First-principles data

We ran WC on L12 LaPd3 (Pm-3m) and found that its calculated energy band gap is 0.00 eV. Measurements on it find a band gap of 0 eV (a metal, no gap).
We ran BLYP on In₂NSb (R3m) (on the lattice of In2NAs) and found that its calculated energy band gap is 0.00 eV.
We ran PBE0@PBE on CsK₂P (Fm3̄m) and found that its calculated energy band gap is 2.52 eV.
We ran r2SCAN on Zr₃Al (Pm3̄m) (at 8 GPa) and found that its calculated energy band gap is 0.00 eV. As measured, Zr3Al (Pm-3m) at ambient pressure has a band gap of 0 eV (a metal, no gap).
We ran GW (G₀W₀@LDA) on 3C-SiC (F-43m) (-2% uniaxial strain along [001]) and found that its calculated energy band gap is 1.99 eV. When unstrained SiC (3C, F-43m) is measured, the band gap is 2.39 eV.
When wurtzite ZnSe is calculated with HSE03, the calculated energy band gap is 2.27 eV. In experiments on it, the band gap is 2.83 eV (wurtzite, 300 K).
We ran PBE+D3 on AlAs (+1% uniaxial strain along [001]) (remark: doubtful) and found that its calculated energy band gap is 1.43 eV. When unstrained AlAs (cubic, F-43m) is measured, the band gap is 2.16 eV (indirect).
We ran PBEsol on RhO2 (P42/mnm) (-1.5% biaxial strain in the (110) plane) and found that its calculated energy band gap is 0.00 eV.
We ran PBE0@PBE on wurtzite BP (+1.6% biaxial strain in the (11-20) plane) and found that its calculated energy band gap is 2.29 eV. When unstrained BP (sphalerite) is measured, the band gap is 2.1 eV (298 K, approximate).
When SnSi3 (Fmm2) (+0.5% biaxial strain in the (001) plane) is calculated with r²SCAN0, the calculated energy band gap is 1.36 eV.
We ran HSE06@PBE on BeHgS₂ (R3m) (+3.6% uniaxial strain along [0001], other dimensions held) and found that its calculated energy band gap is 1.52 eV.
We ran PBE+D3 on zinc-blende InP (F-43m) (-2.25% uniaxial strain along [001]) and found that its calculated energy band gap is 0.58 eV. Experiment gives unstrained InP (F-43m) a band gap of 1.34 eV (298 K).
We ran PBEsol on Pt (Fm-3m) (+2.4% shear strain between [110] and [001]) and found that its calculated energy band gap is 0.00 eV. As measured, unstrained Pt (Fm-3m) has a band gap of 0 eV (a metal, no gap).
When zincblende BN (+3% uniaxial strain along [110]) is calculated with PBE, the calculated energy band gap is 4.02 eV. Experimentally, unstrained BN (cubic, F-43m) has a band gap of 6.4 eV.
When InGaAlN₃ (P3m1) (-2.4% biaxial strain in the (0001) plane) is calculated with HSE06@PBE, the calculated energy band gap is 1.89 eV.
When 2H-SnS2 (P-3m1) (at 1.5 GPa) is calculated with HSE06, the calculated energy band gap is 1.89 eV. In experiments on SnS2 (P-3m1) at ambient pressure, the band gap is 2.31 eV.
When defect chalcopyrite CdAl₂S₄ (I4̄) is calculated with HSE06@PBE, the calculated energy band gap is 4.00 eV. Experimentally, CdAl2S4 (I-4) has a band gap of 4.2 eV (tetragonal, approximate).
When KLaS2 (R-3m) is calculated with HSE03, the calculated energy band gap is 3.28 eV. In the lab, KLaS2 (R-3m) shows a band gap of 3.82 eV (doped, band edge in photoluminescence excitation).
When Li₃In₂ (R3̄m) (+3% shear strain between [1-100] and [0001]) is calculated with PBEsol, the calculated energy band gap is 0.00 eV.
We ran SCC-DFTB (tight binding) on hexagonal diamond Si and found that its calculated energy band gap is 1.26 eV. In experiments on Si (P63/mmc), the band gap is 1.2 eV (4-layer polytype, optical transmission).
We ran r2SCAN on CsCl-type ZrRu (at 6 GPa) and found that its calculated energy band gap is 0.00 eV.
When zincblende BAs is calculated with PBE+D3(BJ), the calculated energy band gap is 1.23 eV. As measured, it has a band gap of 1.82 eV (cubic (zinc blende), single crystal, 300 K, UV-visible absorption).
We ran SCAN on ordered Ge₀.₁₂₅Si₀.₈₇₅ (P4̄m2) and found that its calculated energy band gap is 0.77 eV.
We ran r²SCAN+D3(BJ) on Janus SnSSe and found that its calculated energy band gap is 1.24 eV. As measured, SnSSe (alloy, P-3m1) has a band gap of 1.59 eV (nanostructure, diffuse reflectance).